Simulation summary

At the r2SCAN level, orthorhombic Co2 Cu1 Ge3 (Pmc21, #26) shows a largest atomic magnetic moment of 0.97 μB, a saturation magnetization of 0.00 T and a spin polarization ratio at the Fermi energy (absolute value) of 0.00 %.
According to r2SCAN, triclinic Co1 Cs1 H3 K1 (P-1, #2) (remark: the magnetic order is undecided) has a largest atomic magnetic moment of 1.05 μB, a saturation magnetization of 0.00 T, a spin polarization ratio at the Fermi energy (absolute value) of 0.00 % and a FM stabilisation energy against the most favourable competing order of -3 meV per magnetic atom.
At the r2SCAN level, orthorhombic Cr1 Mo1 Ti2 (Cmmm, #65) shows a largest atomic magnetic moment of 3.01 μB, a saturation magnetization of 0.00 T, a spin polarization ratio at the Fermi energy (absolute value) of 0.00 % and a FM stabilisation energy against the most favourable competing order of -334 meV per magnetic atom.
According to r2SCANh, triclinic Ba2 Mn2 O11 Sm2 Ti1 Zn1 (P1, #1) (remark: 4f moments left out) has a largest atomic magnetic moment of 3.22 μB, a saturation magnetization of 0.19 T and a FM stabilisation energy against the most favourable competing order of -53 meV per magnetic atom.
At the r2SCAN level, K2NiO3 (C2/c) shows a largest atomic magnetic moment of 1.10 μB and a saturation magnetization of 0.00 T.
According to r2SCAN+rVV10, orthorhombic Hf1 O7 Ru1 Ta1 (Pna21, #33) has a largest atomic magnetic moment of 1.11 μB, a saturation magnetization of 0.00 T and a FM stabilisation energy against the most favourable competing order of -234 meV per magnetic atom.
At the r2SCAN+rVV10 level, Cu2P2O7 (P21/m) shows a largest atomic magnetic moment of 0.71 μB, a saturation magnetization of 0.00 T and a FM stabilisation energy against the most favourable competing order of -18 meV per magnetic atom.
At the r2SCANh level, tetragonal Cr2 O6 Re1 (P42/mnm, #136) shows a largest atomic magnetic moment of 2.43 μB, a saturation magnetization of 0.89 T and a FM stabilisation energy against the most favourable competing order of 5 meV per magnetic atom. As measured, it has an ordered moment of 1.63 μB (for Cr, 2 K, neutron powder diffraction).
According to r2SCAN+U+rVV10, monoclinic Hf1 Mn2 O9 Si2 (Cm, #8) has a largest atomic magnetic moment of 3.26 μB, a saturation magnetization of 0.00 T and a FM stabilisation energy against the most favourable competing order of -17.2 meV per magnetic atom.
At the r2SCAN level, Heusler Co2VSi shows a largest atomic magnetic moment of 1.20 μB, a saturation magnetization of 0.78 T, a spin polarization ratio at the Fermi energy (absolute value) of 100 % and a FM stabilisation energy against the most favourable competing order of 100 meV per magnetic atom.
At the r2SCAN level, orthorhombic Co1 Mo1 Pt2 (Pmma, #51) (remark: the magnetic order is undecided) shows a largest atomic magnetic moment of 2.24 μB, a saturation magnetization of 0.49 T, a spin polarization ratio at the Fermi energy (absolute value) of 17 % and a FM stabilisation energy against the most favourable competing order of 3 meV per magnetic atom.
At the r2SCAN level, tetragonal Fe1 Ir1 V2 (P42/mmc, #131) (remark: the magnetic order is undecided) shows a largest atomic magnetic moment of 2.92 μB, a saturation magnetization of 0.64 T, a spin polarization ratio at the Fermi energy (absolute value) of 19 % and a FM stabilisation energy against the most favourable competing order of 2 meV per magnetic atom.